When MoAlB (Cmcm) at ambient pressure is measured, the volume is 11.61 Å³/atom (diffraction).
Q: What does SevenNet-l3i5 (machine-learned potential) give for MoAlB MAB phase (at p = 5 GPa)?
A: The volume is 11.5 Å³/atom.

When PtAl2 (Fm-3m) is measured, the volume is 17.20 Å³/atom (diffraction).
Q: What does LDA give for tetragonal platinum dialuminide [#123]?
A: The volume is 17.0 Å³/atom.

Task: estimate the PBE result for tetragonal Pb2AlTaO6 [#123] ((001)-plane biaxial strain: +0.5%).
Answer: volume 12.6 Å³/atom

Q: What does LDA give for orthorhombic ordered Si0.5Ge0.5 [#44]?
A: The volume is 20.6 Å³/atom.

Q: What does LDA give for tetragonal ordered Ta0.5Nb0.5Co3 [#123]?
A: The volume is 11.3 Å³/atom.

Task: estimate the PBEsol result for orthorhombic Co3Ni2Si10 [#71] ((001)-plane biaxial strain: -2%).
Answer: volume 12.3 Å³/atom

Q: What does MACE-MPA-0 (machine-learned potential) give for rhombohedral ordered Sn0.5Ge0.5Te [#166] ((0001)-plane biaxial strain: +3.6%)?
A: The volume is 30.6 Å³/atom.

Task: estimate the PET-OMat-S+D3(BJ) (machine-learned potential) result for Mo3WSe8 [Imm2] (+1.2% biaxial strain in the (010) plane).
Answer: volume 20.2 Å³/atom

Task: estimate the r²SCAN result for orthorhombic Ta2Nb3C2N3 [#38] ((001)-plane biaxial strain: +2%).
Answer: volume 11.4 Å³/atom

Q: What does PBEsol give for orthorhombic Pb3PSb [#25]?
A: The volume is 33.8 Å³/atom.

Measurements on unstrained GeSe (Pnma) find a volume of 22.91 Å³/atom (diffraction).
Q: What does rSCAN give for rhombohedral germanium(II) selenide ((0001)-plane biaxial strain: -1%) (remark: doubtful: it relaxed to a cell whose proportions differ from the given one's by over 8%)?
A: The volume is 23.8 Å³/atom.

Experiment gives TiO2 (I41/amd) at ambient pressure a volume of 12.01 Å³/atom (diffraction).
Task: estimate the rigid-ion Morse (force field) result for anatase titanium(IV) oxide [#141] (at p = 12 GPa).
Answer: volume 10.8 Å³/atom

Q: What does PBE give for CuZnH3 [Pm-3m]?
A: The volume is 8.7 Å³/atom.

Q: What does PBE give for Sn3Ge5 [Cm]?
A: The volume is 28.5 Å³/atom.

Experimentally, unstrained NiAs2 (Pnnm) has a volume of 16.29 Å³/atom (diffraction).
Task: estimate the PET-OMAD-S (machine-learned potential) result for monoclinic nickel diarsenide [#15] (uniaxial strain ∥ [001]: +1%).
Answer: volume 17.1 Å³/atom

Q: What does CHGNet 0.3.0 (machine-learned potential) give for PtNiSi2 [Pmc21] (+0.8% biaxial strain in the (010) plane)?
A: The volume is 13.9 Å³/atom.

Task: estimate the PBE+U result for tetragonal Cs2BaV4O12 [#123].
Answer: volume 20.4 Å³/atom

Task: estimate the EAM (force field) result for orthorhombic AuPb4 [#68] (initial space group Ccce).
Answer: volume 29.8 Å³/atom

Q: What does PET-OMat-S (machine-learned potential) give for tetragonal PbCdGeS4 [#82] ((001)-plane biaxial strain: +2.4%)?
A: The volume is 29.8 Å³/atom.

Q: What does LDA give for tetragonal Zr2AgCuSi4 [#115] (uniaxial strain ∥ [110]: -1%)?
A: The volume is 15.5 Å³/atom.

Q: What does PBEsol give for rhombohedral InSbSe3 [#160] (at p = 8 GPa)?
A: The volume is 21.9 Å³/atom.

Q: What does PET-OMat-S (machine-learned potential) give for antiperovskite Y3TlC [Pm-3m]?
A: The volume is 23.8 Å³/atom.

Experiment gives PbSnO3 (Fd-3m) a volume of 15.39 Å³/atom (diffraction).
Q: What does PBE give for orthorhombic lead metastannate [#38]?
A: The volume is 14.3 Å³/atom.

Task: estimate the PBE result for tetragonal LaFe4Ni5In2 [#127].
Answer: volume 14.6 Å³/atom